formula  space group  case  functional  remark  highest zone-center phonon frequency [cm⁻¹]  experimental value
orthorhombic silicon disulfide  -  +2.4% biaxial strain in the (001) plane  r2SCAN+D4  without LO-TO splitting  626  unstrained SiS2 (bulk chain structure of edge-sharing tetrahedra, Ibam): highest zone-centre phonon 630 cm⁻¹ (Raman)
trigonal Hg2PCl  P3m1, No. 156  -  GGA-PBEsol  without LO-TO splitting  293  -
rhombohedral CoTi2Al  R3m, No. 160  -  PET-OMat-S (machine-learned potential)  without LO-TO splitting  286  -
cubic zirconium(IV) sulfide  Fm-3m, No. 225  -  GGA-PBEsol  without LO-TO splitting  262  ZrS2 (P-3m1): highest zone-centre phonon 335 cm⁻¹ (Raman at room temperature)